Calculations on V2WMoTe8 (Pmm2) with rev-vdW-DF2 (remark: doubtful) yield a N(E) within ~0.4 eV of E$_{F}$ of 0.542 states/eV per atom. Calculations on Sn$_{4}$GeSi$_{7}$ (Cm, No. 8) (+1% axial strain in the [010] direction) with r2SCAN+rVV10 yield a N(E) within ~0.4 eV of E$_{F}$ of 0.098 states/eV per atom. Calculations on Pd3Bi2Se2 (C2/m) (-1% biaxial strain in the (100) plane) with DFT (LDA) yield a N(E) within ~0.4 eV of E$_{F}$ of 0.337 states/eV per atom, an E$_{strain}$ of 0.956 meV per atom and an average of the two in-plane principal stresses (tension taken as positive) of -0.740 GPa. Calculations on NbO$_{2}$ (C2/m, No. 12) (under biaxial strain of +2.4% in the (100) plane) with AM05 yield a N(E) within ~0.4 eV of E$_{F}$ of 0.286 states/eV per atom. Calculations on Sn$_{4}$Si$_{4}$C$_{5}$Ge$_{3}$ (P3m1, No. 156) (at a pressure of 3 GPa) with rev-vdW-DF2 yield a N(E) within ~0.4 eV of E$_{F}$ of 0.159 states/eV per atom. Calculations on W3VS5Se3 (P3m1) (+2% biaxial strain in the (0001) plane) with rev-vdW-DF2 yield a N(E) within ~0.4 eV of E$_{F}$ of 0.190 states/eV per atom, an electron spin polarization in an energy window around E$_{F}$ of -19.09 %, a highest spin moment of any atom of 0.737 Bohr magnetons, an E$_{strain}$ of 11.09 meV per atom and an average of the two in-plane principal stresses (tension taken as positive) of 4.668 GPa. Calculations on MnS2 (Fd-3m) with TPSS yield a N(E) within ~0.4 eV of E$_{F}$ of 0.306 states/eV per atom, an electron spin polarization in an energy window around E$_{F}$ of -12.71 % and a highest spin moment of any atom of 2.789 Bohr magnetons. Measurements on MnS2 (pyrite, Pa-3) find an ordered moment of 5 μB (for Mn). With revTPSS, we obtain for Mo10Ge3Si3 (Fmm2) a N(E) within ~0.4 eV of E$_{F}$ of 0.681 states/eV per atom. Calculations on Ni$_{3}$SSe$_{2}$ (P3m1, No. 156) with DFT-r2SCAN yield a N(E) within ~0.4 eV of E$_{F}$ of 0.784 states/eV per atom. With vdW-DF2, we obtain for Ge$_{2}$Au$_{2}$Te$_{5}$ (P$\bar{3}$m1, No. 164) (P$\bar{3}$m1 ordered phase, 29% dissimilar pairs) a N(E) within ~0.4 eV of E$_{F}$ of 0.467 states/eV per atom. With DFT-r2SCAN, we obtain for Ge$_{2}$BiGa$_{3}$S$_{8}$ (C222, No. 21) a N(E) within ~0.4 eV of E$_{F}$ of 0.152 states/eV per atom. Calculations on IrCo$_{3}$ (P$\bar{6}$m2, No. 187) with DFT-PBEsol yield a N(E) within ~0.4 eV of E$_{F}$ of 1.062 states/eV per atom and a highest spin moment of any atom of 1.644 Bohr magnetons. With DFT-PBEsol, we obtain for ZrNi$_{3}$Si$_{8}$ (C222, No. 21) a N(E) within ~0.4 eV of E$_{F}$ of 0.481 states/eV per atom. With DFT-r2SCAN, we obtain for Mn3SnC (R-3m) a N(E) within ~0.4 eV of E$_{F}$ of 0.594 states/eV per atom and a highest spin moment of any atom of 2.599 Bohr magnetons. As measured, Mn3SnC (cubic antiperovskite, Pm-3m) has an ordered moment of 2.3 μB (for Mn, 6 K, neutron powder diffraction). Calculations on ZrAs$_{2}$ (Pnma, No. 62) ([100], [010] shear strain component = +6.75%) with DFT-PBE yield a N(E) within ~0.4 eV of E$_{F}$ of 0.223 states/eV per atom, an E$_{strain}$ of 27.41 meV per atom and a shear stress component of 6.401 GPa. Calculations on Ti$_{3}$VO$_{8}$ (C222, No. 21) (-1% axial strain in the [100] direction) with DFT-PBE (remark: doubtful) yield a N(E) within ~0.4 eV of E$_{F}$ of 0.275 states/eV per atom and an electron spin polarization in an energy window around E$_{F}$ of 91.40 %.